DFT results

Compound	Symmetry	Case	Method	Remark	Volume [Å³ per atom]	experiment
chalcopyrite CuInSe2	-	-	SevenNet-0 (machine-learned potential)	-	25.4	volume = 24.29 Å³/atom (diffraction)
GePt2Sr	R-3m	-	r2SCAN	-	22.1	-
Na2SSeSr	P3m1	3:3 superlattice	PET-OMat-S (machine-learned potential)	-	26.7	-
Ag2BiSb	Pmma	1:1 superlattice	PET-OMAD-S (machine-learned potential)	doubtful: it relaxed to a cell whose proportions differ from the given one's by over 8%	22.8	-
ordered Mg0.5Cd0.5Te	P-6m2	4:4 superlattice	LDA	-	25.7	-
C2Cu3Ni3	R32	1:1 superlattice	PBEsol	-	10.1	-
B2Rh2Sr	Fddd	-	r2SCAN	-	15.1	volume = 15.02 Å³/atom (diffraction)
BaSrSe4Te2	P21	2 + 2 superlattice	HSE06	-	28.9	-
Cs3RbK2BiAs	P3m1	2 + 2 superlattice	PBEsol	-	46.2	-
AsSeU	P4/nmm	-	PBEsol	-	20.9	volume = 22.11 Å³/atom (diffraction)
Co3GaZr4	P4/mmm	-	MACE-MPA-0 (machine-learned potential)	-	17.0	-
ordered ZnS0.25Se0.75	I-42m	-	PET-OMAD-S+D3(BJ) (machine-learned potential)	-	20.9	-
BaF2PbSb2Zn2	P4mm	1:1 superlattice	r2SCAN	-	23.2	-
ZrRu2SiGe	Pmmn	2 + 2 superlattice	PBEsol	-	15.8	-
AuBaCu2Pt2	Cccm	-	r2SCAN	-	18.9	-
CNO2Ti4	P4/mmm	2:2 superlattice	SevenNet-0 (machine-learned potential)	-	9.7	-
Pd3S	Cmcm	-	HSE06	-	15.7	-
CuPt-ordered Al0.5Ga0.5As	-	-	GFN1-xTB (tight binding)	-	22.8	-
Co3Cu2Ni3	Pmn2_1	2:2 superlattice	PBEsol	-	10.6	-
KGdSe2	R-3m	-	SevenNet-0 (machine-learned potential)	-	30.4	-
AsPPo3	P2/c	2:2 superlattice	rev-vdW-DF2	-	29.6	-
AuIn3La	I4mm	-	HSE06	-	25.5	-
MnFe2Si	Fm-3m	-	WC	-	10.7	volume = 10.92 Å³/atom (diffraction)
V5Pt	Cmmm	-	HSE06	-	13.2	-